First-principles data

Hf4ZrTiS2Se10 [P1, #1]; rev-vdW-DF2; volume: 24 Å³ per atom
TiPd [P4/nmm, #129]; PET-OMat-S (machine-learned potential); volume: 16 Å³ per atom [experiment: TiPd (Pm-3m): volume 16.08 Å³/atom (diffraction)]
Cu3Ga [Fm-3m, #225]; WC; volume: 12 Å³ per atom
beryllium selenide [P-3m1, #164]; SevenNet-0+D3(BJ) (machine-learned potential) (remark: doubtful: it relaxed to a cell whose proportions differ from the given one's by over 8%); volume: 18 Å³ per atom
NiPd2CuSn2 [Immm, #71]; PET-OMat-S (machine-learned potential); volume: 17 Å³ per atom
Hf4TaC5 [I4/m, #87]; r2SCAN; volume: 12 Å³ per atom
ThTeF2 [Pmmn, #59]; SevenNet-0 (machine-learned potential); volume: 20 Å³ per atom
Co2TiSi2 [I4/mmm]; r2SCAN; volume: 13 Å³ per atom
YRu3AlSn [P63/mmc], +3.6% biaxial strain in the (0001) plane; PBEsol; volume: 19 Å³ per atom
HfTiZr2O2 [P1, #1], external pressure of 3 GPa; HSE06; volume: 15 Å³ per atom
C14H8AuBi6O2 [P-1, #2], external pressure of 3 GPa; r2SCAN+D3(BJ); volume: 13 Å³ per atom
NaLiBeGeSe4 [I-4], +0.5% uniaxial strain along [001]; PBEsol; volume: 23 Å³ per atom
barium platinate [P6_3/mmc, #194]; r2SCAN; volume: 15 Å³ per atom
Nb2SeS [Cm], +2% biaxial strain in the (001) plane; PBEsol; volume: 17 Å³ per atom
Nb2Co [I4/mcm, #140]; PET-OMat-S (machine-learned potential); volume: 16 Å³ per atom
Hf2VS2Se4 [P-3m1], -1.6% uniaxial strain along [0001]; r2SCAN+rVV10; volume: 22 Å³ per atom
PbAl2HfO6 [Amm2, #38]; r2SCAN; volume: 11 Å³ per atom
Nb10W [C2/m]; r2SCAN; volume: 18 Å³ per atom
CsCu2P [I4_1/amd, #141], external pressure of 2 GPa; PBEsol; volume: 28 Å³ per atom
Cs2HI [P4/mbm, #127], biaxially strained by +1% in the (001) plane; PET-OMAD-S+D3(BJ) (machine-learned potential); volume: 38 Å³ per atom
Zr2NbFe2 [Immm, #71]; HSE06; volume: 17 Å³ per atom
Cu2BiScSe4 [Fmm2]; r2SCAN; volume: 26 Å³ per atom
MgCu2SiSe4 [I-42m, #121]; PET-OMAD-S (machine-learned potential); volume: 22 Å³ per atom [experiment: MgCu2SiSe4 (Pmn21): volume 21.98 Å³/atom (293 K, diffraction)]
PbHgS2 [P3m1], at 2 GPa; r2SCAN; volume: 29 Å³ per atom
Ca3TaTi2O9 [P-3m1]; MACE-MPA-0 (machine-learned potential); volume: 12 Å³ per atom
Fe2NiB [I-4, #82], +0.5% [001] uniaxial strain; PBEsol; volume: 9 Å³ per atom
Hf7Ni6 [R-3m, #166]; HSE06; volume: 16 Å³ per atom
Ti5VAg8 [Cmmm, #65], biaxially strained by +2.4% in the (001) plane; SevenNet-0 (machine-learned potential) (remark: not the ground state); volume: 18 Å³ per atom
NbOBr2 [C2]; rev-vdW-DF2; volume: 23 Å³ per atom
MnTcF6 [Fm-3m, #225], moments aligned ferromagnetically; PBEsol; volume: 16 Å³ per atom
Ca6Mg2CN [P4/mmm], at 2 GPa; PBEsol; volume: 24 Å³ per atom
ZrNbCN [Pmma, #51], biaxially strained by -0.5% in the (001) plane; PBEsol; volume: 11 Å³ per atom